[HSE03] wurtzite ZnSe (space group P6_3mc): calculated band gap = 2.35 eV [observed: band gap = 2.83 eV (wurtzite, 300 K)]
[LDA] Mo4SSe5Te2 (space group P3m1), P3m1-ordered, unlike-pair fraction 4% (remark: doubtful: it includes the strain energy of another functional's geometry): energy relative to the P3m1 order with 12% unlike pairs = 1.090 meV/atom
[HSE06] HfTiO4 (space group I41md): calculated smallest direct gap = 4.092 eV
[LDA] ordered W0.5Mo0.5N (space group P6_3/mmc): lattice constant a = 2.820 Å, lattice constant c = 11.37 Å, density = 13.06 g/cm³, mean distance to the nearest neighbour = 2.149 Å
[TPSS] Hf3TiN2 (space group Amm2): density of states within about 0.2 eV of the Fermi level = 0.429 states/eV per atom
[LDA] Ir: elastic constant C44 = 295.8 GPa, Poisson's ratio (Hill average) = 0.251, longitudinal speed of sound in a polycrystal = 5.615 km/s, transverse speed of sound in a polycrystal = 3.239 km/s, elastic Debye temperature = 446.8 K [observed: C44 = 256 GPa (single crystal, 300 K), Poisson's ratio = 0.26, longitudinal speed of sound = 5380 m/s, or 5.38 km/s (fcc, 293 K), transverse speed of sound = 3050 m/s (fcc), Debye temperature = 420 K (cubic)]
[PET-OMat-S (machine-learned potential)] rock-salt LaSb (space group Fm-3m), +2% biaxial strain in the (001) plane, other dimensions held: lowest optical phonon at the zone centre (negative if imaginary) = 90.93 cm⁻¹
[SevenNet-0 (machine-learned potential)] VNi4Si10 (space group R-3m): shear modulus (Hill average) = 24.17 GPa, Young's modulus (Hill average) = 68.57 GPa, elastic constant C11 = 171.6 GPa, elastic constant C12 = 119.8 GPa, elastic constant C13 = 121.8 GPa, elastic constant C33 = 195.3 GPa
[PBEsol] wolframite-type ScNbO4 (space group P2/c), (001) biaxial strain, ε∥ = +2%, ε⊥ = 0: energy relative to the unstrained cell = 10.40 meV/atom, mean in-plane stress, positive in tension = 7.436 GPa
[PBEsol] Rb2AuCuO2 (space group C2/m): density = 5.101 g/cm³, mean distance to the nearest neighbour = 2.188 Å, lattice constant a = 10.37 Å, lattice constant b = 5.494 Å, lattice constant c = 5.307 Å, β of the conventional cell = 93.28 °
[PW91] InAlN2 (space group P3m1), -0.75% biaxial strain in the (0001) plane: calculated smallest direct gap = 1.038 eV [observed: Al0.5In0.5N (alloy, wurtzite, P63mc): optical gap = 2.56 eV (film, sputtered on sapphire, degenerate n-type 10^20-10^21 cm-3, Burstein-Moss shifted)]
[HSE06@PBE] ordered W0.75Mo0.25O3 (space group Amm2), -1% axial strain in the [100] direction: calculated smallest direct gap = 2.000 eV
[LDA] NaYAsBr (space group R3m), (0001) biaxial strain, ε∥ = +2%, ε⊥ = 0: energy relative to the unstrained cell = 6.113 meV/atom, mean in-plane stress, positive in tension = 1.860 GPa
[PBE] hexagonal TiB2: lattice constant a = 3.032 Å, lattice constant c = 3.228 Å, density = 4.490 g/cm³, mean distance to the nearest neighbour = 1.961 Å [observed: a = 3.026 Å (hexagonal), density = 4.5 g/cm³ (whisker)]
[r²SCAN] zinc-blende InBi: density of states at the Fermi level = 0.023 states/eV per atom
[PBEsol] In7PAs6 (space group R3), under biaxial strain of +3% in the (11-20) plane: volume = 28.8 Å³/atom
[PBEsol] PtMn2 (space group Immm) (remark: not the ground state): density of states within about 0.2 eV of the Fermi level = 1.034 states/eV per atom, mean Fermi velocity = 2.838 10⁵ m/s, spin polarisation near the Fermi level = -35.74 %, largest spin moment on one atom = 3.532 μB
[PBE] Ba2SnPbO6 (space group Fm-3m): volume = 15.5 Å³/atom
[r2SCAN+rVV10] SnPb (space group Fm-3m): volume = 30.4 Å³/atom
[PBE] Ga4Te2SeS (space group Pm): calculated smallest direct gap = 1.188 eV
[PET-OMat-S (machine-learned potential)] cubic Laves phase NbCr2, under biaxial strain of -1% in the (111) plane: volume = 13.9 Å³/atom [observed: unstrained NbCr2 (Fd-3m): volume = 14.13 Å³/atom (diffraction)]
[PBEsol] PbGeSSe (space group Pmc21), -1% biaxial strain in the (010) plane: volume = 23.3 Å³/atom
[PBE] Rh2Co4Ni (space group Imm2): density of states within about 0.2 eV of the Fermi level = 1.325 states/eV per atom, spin polarisation near the Fermi level = -32.68 %, largest spin moment on one atom = 1.832 μB
[PBEsol] Ti2GaAl (space group Cmmm): longest distance from Ga to its first shell of neighbours = 2.802 Å